## rhombohedral ZnGeN₂(11-20) surface (R3m, rhombohedral), d_slab = 4.8 Å
MACE-MPA-0+D3(BJ) (machine-learned potential) results
surface energy per unit area: 1.6 J m-2

## monoclinic BiSbSe₂Te (C2/m, monoclinic)
SevenNet-0+D3(BJ) (machine-learned potential) results
bulk modulus K: 44 GPa
experiment: BiSbSe2Te (alloy, R-3m): bulk modulus 46.5 GPa (high-pressure X-ray diffraction)

## rhombohedral Bi (R-3m, rhombohedral)
GGA-PBE results
remark: doubtful: the k-mesh, or the interpolation on it, may be too coarse
DOS within ~0.2 eV of E_F: 0.055 states/eV per atom

## trigonal Sn₂SiGe₃ (P3m1, trigonal), substitutional In on the Sn site (next to 3 Ge and 1 Si), substituted fraction x = 1/8
r²SCAN results
unit-cell edge length a: 4.184 Å
unit-cell parameter c: 10.36 Å
average distance from the dopant site to its 4 nearest neighbors: 2.587 Å
lattice volume change on a per-atom basis: -0.212 %

## Y2PF3 (Cmmm), C substituting for P, 1 in 4
r²SCAN results
theoretical largest E_g near the Fermi energy: 1.101 eV
theoretical HOMO-LUMO gap: 1.101 eV

## YLu3Hf8Zr4 (P-6m2)
MACE-MPA-0 (machine-learned potential) results
mean atomic volume: 24 Å3/atom

## SC16 GaAs(110) surface, d_slab = 7.3 Å
DFT-LDA results
remark: doubtful: the cells may differ in a second way, such as a distortion that only some of them made, so their differences needn't come from the stated change
theoretical E_g^dir: 0.587 eV
experiment: bulk GaAs (zincblende, F-43m): band gap 1.43 eV

## monoclinic PtSnS₄ (P2/m, monoclinic), free-standing 2D crystal, 1-layer-thick film
PET-MAD-S 1.6+D3(BJ) (machine-learned potential) results
cleavage energy: 0.4 J m-2